Calculations on GeNdPTh [I4_1md] with PBEsol yield a volume of 25.8 Å³ per atom.

With r²SCAN, we obtain for EuBi2S4 [R-3m] a volume of 27.0 Å³ per atom.

With PBE, we obtain for BNb2S [P6_3/mmc] a formation energy of -0.91 eV per atom.

Calculations on EuBe2Ge2 (europium beryllium germanide) [P4/nmm] with r²SCAN yield a largest atomic moment of 6.74 μB, a magnetisation of 0.97 T, a size of the spin polarisation at Fermi level of 57 % and a lead of parallel spins over the best other order of 0.0 meV per magnetic atom.

With HSE06, we obtain for Sr2OsH6 (strontium osmium hydride) [Fm-3m] a theoretical least direct gap of 3.73 eV.

With r²SCAN, we obtain for TlRhF6 (thallium rhodium fluoride) [R-3] a theoretical band gap of 1.41 eV.

Calculations on AlBMo MAB phase [Cmcm] with PBE yield a volume of 11.7 Å³ per atom. In experiments on AlBMo (Cmcm), the volume is 11.61 Å³/atom (diffraction).

Calculations on NbWSi (niobium tungsten silicide) [Pnma] with PBE yield a density of 10.74 g/cm³, an energy above competing phases of 24 meV/atom, a cohesive energy of 7.06 eV/atom and a states at Fermi level of 0.64 per eV per atom.

With PBE, we obtain for intermetallic KSrBi [P4/nmm] a net magnetic moment of 0.00 μB per atom.

With HSE06, we obtain for NaRhSe2 [P-3m1] a theoretical band gap of 1.56 eV.

Calculations on Cs2Te (cesium telluride) [Fm-3m] with PBE yield a density of 3.58 g/cm³, an energy above competing phases of -165 meV/atom and a cohesive energy of 2.32 eV/atom. Experimentally, Cs2Te (Pnma) has a density of 4.3 g/cm³ (pycnometric).

Calculations on double perovskite Ca2FeO6Re with HSE06 yield a band gap by HSE06 of 0.55 eV. Experiment gives it a band gap of 0.05 eV (monoclinic double perovskite, approximate, below 150 K, photoelectron spectroscopy).